DFT results

| crystal | space group | theory | remark | theoretical minimum direct band gap [eV] | expt. |
|---|---|---|---|---|---|
| SmN | Fm-3m | hybrid DFT (HSE06) | 4f levels left out | 0.84 | SmN (Fm-3m): smallest direct gap 1.27 eV (film, 295 K, reflection and transmission) |